Computed values

| Compound | Space group | System | Theory | Remark | V/N [Å^3/atom] | experiment |
|---|---|---|---|---|---|---|
| vacancy-ordered double perovskite Cs2PbCl6 | Fm-3m | - | PBE | - | 35.3 | volume 31.57 Å³/atom (diffraction) |
| NbSSe | P6̄m2 | P6̄m2-ordered, unlike-pair fraction 30% | GFN1-xTB (tight binding) | - | 16.5 | - |
| Ti₃Mo₂Cu₅ | P3m1 | at a pressure of 10 GPa | EAM (force field) | - | 13.9 | - |
| InGaAsSb | Pmm2 | +1.5% isotropic strain within the (001) plane | PET-MAD-S 1.6 (machine-learned potential) | - | 29.0 | - |
| InGa2Sb3 | I-4m2 | - | PBE | - | 32.5 | - |
| AuNiB | Pmn2₁ | - | SevenNet-l3i5 (machine-learned potential) | doubtful: it relaxed to a cell whose proportions differ from the given one's by over 8% | 12.2 | - |
| Ta₂W₃N₅ | Cm | - | PBEsol | - | 10.3 | - |
| In₂GaNAs₂ | P3m1 | - | PET-OMAD-S (machine-learned potential) | - | 21.8 | - |
| Sc₂ZnSi | P4/mmm | at a pressure of 4.5 GPa | PET-OMAD-S (machine-learned potential) | doubtful: it relaxed to a cell whose proportions differ from the given one's by over 8% | 16.6 | - |
| W₂SSeTe₂ | P3m1 | +3% isotropic strain within the (0001) plane | LDA | - | 22.0 | - |
| SrNiBi₄ | Pmma | - | PBE | - | 29.7 | - |
| TaNb₂CN₂ | Immm | ε_[010] = +1%, uniaxial | PET-OMAD-S (machine-learned potential) | - | 10.8 | - |